baddeleyite (ZrO₂) by GGA-PBE -> theoretical energy gap 3.66 eV [experimental value: band gap 5.5 eV]
rhombohedral ZnCdTe₂ in No. 160 by PBE0@PBE -> theoretical energy gap 2.03 eV
orthorhombic Ta₂O₅ (010) surface in No. 59, film 6.5 angstroms in thickness by GGA-PBEsol -> theoretical energy gap 1.86 eV [experimental value: bulk Ta2O5 (phase not stated): band gap 3.9 eV]
rhombohedral Hg₅Se₂Te₃ (112̄0) surface in No. 160, film 4.6 angstroms in thickness by GGA-PBE -> theoretical energy gap 1.19 eV
half-Heusler NiMnAs (110) surface, film 4.0 angstroms in thickness by GGA-PBE -> theoretical energy gap 0.00 eV
monoclinic RhMnP₄ in No. 10 by PBE+rVV10L -> theoretical energy gap 0.00 eV
orthorhombic SiSn (100) surface in No. 40, d_slab = 4.2 Å, hydrogen termination by r2SCAN+rVV10 -> theoretical energy gap 2.12 eV
monoclinic GaLiSeS in No. 8 by r2SCAN meta-GGA -> theoretical energy gap 0.60 eV
monoclinic Si in No. 12 by DFT-LDA (remark: doubtful: the gap is so narrow that the bands may be crossed or inverted) -> theoretical energy gap 0.13 eV [experimental value: Si (diamond cubic, Fd-3m): band gap 1.12 eV (300 K, absorptance spectroscopy with Tauc analysis)]
trigonal CdCrSTe in No. 156 by GGA-PBEsol -> theoretical energy gap 0.00 eV
trigonal WNb₂CN₂ (112̄0) surface in No. 156, film 5.9 angstroms in thickness by GGA-PBE -> theoretical energy gap 0.00 eV
monoclinic SnGe₄Te₅ in No. 8 by GLLB-SC -> theoretical energy gap 0.48 eV
GaLiSe₂, (112̄0)-cut slab, slab thickness of about 8 Å, surface indexed in the ordered cell by GGA-PBEsol -> theoretical energy gap 1.29 eV
cubic ZnO in No. 216 by GGA-PBEsol -> theoretical energy gap 0.55 eV [experimental value: band gap 3.27 eV (zinc blende)]
w-BN (112̄0) surface in No. 186, film 7.7 angstroms in thickness by HSE06@PBE -> theoretical energy gap 5.44 eV [experimental value: bulk BN (hexagonal, P63/mmc): band gap 6.4 eV (approximate)]
monoclinic Bi₂Sb₂STe₂Se₃ in No. 6 by PBE+D3 -> theoretical energy gap 0.22 eV